First-principles data

We ran TPSS on CsOsF$_{6}$ (R-3m, No. 166) (uniaxial [1-100] strain of +1%, laterally clamped) and found that its net magnetic moment μ is 0.38 μ_B/atom.
We ran DFT-HSE06 on MnFe$_{6}$Ge (P-6m2, No. 187) (+1.2% uniaxial deformation along [11-20]) and found that its net magnetic moment μ is 2.57 μ_B/atom.
When Zn$_{2}$V$_{2}$Se$_{3}$S$_{3}$ (Pm, No. 6) is calculated with DFT-HSE06, the net magnetic moment μ is 0.21 μ_B/atom.
When Ti$_{2}$W$_{2}$AgCu$_{5}$ (P4mm, No. 99) is calculated with WC, the net magnetic moment μ is 0.04 μ_B/atom.
When Mn2Ag5Ga (P2/m) is calculated with DFT-HSE06, the net magnetic moment μ is 0.00 μ_B/atom.
When LaRuVSi$_{2}$ (I-4m2, No. 119) is calculated with DFT-PBEsol, the net magnetic moment μ is 0.12 μ_B/atom.
When ZrCuAl (Imma, No. 74) is calculated with HSE12s, the net magnetic moment μ is 0.39 μ_B/atom.
We ran DFT-r2SCAN on NaLaNi$_{6}$O$_{8}$ (R-3, No. 148) and found that its net magnetic moment μ is 0.00 μ_B/atom.
When FePtPd$_{3}$Mn$_{3}$ (Pmm2, No. 25) is calculated with GAM (remark: not the ground state), the net magnetic moment μ is 2.07 μ_B/atom.
We ran DFT-HSE06 on Co$_{2}$AgCu (I-4m2, No. 119) (remark: doubtful: the cells may be in different spin or electronic states, so their differences needn't come from the stated change) and found that its net magnetic moment μ is 0.98 μ_B/atom.
We ran HSE12s on Lu$_{4}$Sc$_{2}$CoO$_{12}$ (P1, No. 1) and found that its net magnetic moment μ is 0.16 μ_B/atom.
When B2 CoFe (Pm-3m, No. 221) (+1.6% uniaxial deformation along [001]) is calculated with DFT-r2SCAN, the net magnetic moment μ is 2.41 μ_B/atom. Measurements on unstrained Fe0.5Co0.5 (Pm-3m) find a saturation moment per atom of 2.42 μB (magnetization).
When a sheet of H2CoO2 (spins 120° order) is calculated with DFT-PBEsol, the net magnetic moment μ is 0.00 μ_B/atom.
When MnCo$_{4}$Fe$_{4}$ (I4/mmm, No. 139) is calculated with DFT-PBEsol (remark: doubtful), the net magnetic moment μ is 0.61 μ_B/atom.
When BaCeCo$_{2}$O$_{6}$ (P4/mmm, No. 123) (P = 6 GPa) is calculated with DFT-HSE06, the net magnetic moment μ is 0.00 μ_B/atom.
When Ru2CoNi2Al3 (R3m) (+2% uniaxial strain along [1-100]) is calculated with DFT-HSE06 (remark: doubtful: the cells may be in different spin or electronic states, so their differences needn't come from the stated change), the net magnetic moment μ is 0.42 μ_B/atom.
We ran DFT (LDA) on Ni$_{2}$GeO$_{4}$ (Fd-3m, No. 227) and found that its net magnetic moment μ is 0.57 μ_B/atom.
We ran DFT-r2SCAN on MgV$_{2}$Se$_{4}$ (Fd-3m, No. 227) and found that its net magnetic moment μ is 0.57 μ_B/atom.
We ran rSCAN on KNaMnH6 (F-43m) and found that its net magnetic moment μ is 0.33 μ_B/atom.
When HfTiAu2 (C2/m) (+3.6% uniaxial strain along [100], other dimensions held) is calculated with DFT-r2SCAN, the net magnetic moment μ is 0.42 μ_B/atom.
We ran DFT-HSE06 on TiRu6Ge6 (P6/mmm) (on the lattice of TiCo6Ge6) and found that its net magnetic moment μ is 0.25 μ_B/atom.
We ran HSE12s on TiZnSn (P6$_{3}$/mmc, No. 194) and found that its net magnetic moment μ is 0.50 μ_B/atom.
We ran PBEsol+SOC on PdNi$_{2}$Zn (P4/mmm, No. 123) (lattice parameters set to PdNi$_{2}$Al values) and found that its net magnetic moment μ is 0.27 μ_B/atom.
When orthorhombic Ga₂CrTeO₈ (Cmmm) ((001) biaxial strain, ε = -2.4%) is calculated with LAK, the net magnetic moment μ is 0.17 μ_B/atom.
We ran DFT (LDA) on PtNi$_{15}$ (P-6m2, No. 187) and found that its net magnetic moment μ is 0.54 μ_B/atom.
When Ti$_{4}$MnAu$_{3}$ (P4/mmm, No. 123) (lattice parameters set to Ti$_{4}$MnCu$_{3}$ values) is calculated with DFT (LDA), the net magnetic moment μ is 0.00 μ_B/atom.
When Fe$_{4}$Pt$_{3}$Ni (I4/mmm, No. 139) is calculated with DFT-PBEsol, the net magnetic moment μ is 1.61 μ_B/atom.
We ran DFT-PBEsol on Ni$_{6}$PtPd (Fm-3m, No. 225) and found that its net magnetic moment μ is 0.59 μ_B/atom.
When Mn4SSe2Te (Pmm2) (at 2 GPa) is calculated with DFT-PBEsol, the net magnetic moment μ is 2.30 μ_B/atom.
When Co$_{2}$Pt$_{2}$PdNi (P4mm, No. 99) is calculated with AM05, the net magnetic moment μ is 0.94 μ_B/atom.
When Fe$_{3}$Au$_{8}$ (C2/m, No. 12) (AFM stacking of FM (010) layers) is calculated with DFT-HSE06, the net magnetic moment μ is 0.00 μ_B/atom.
When Mn$_{2}$Fe$_{2}$Pt$_{4}$Ni$_{5}$ (Cm, No. 8) is calculated with r2SCAN+rVV10, the net magnetic moment μ is 1.46 μ_B/atom.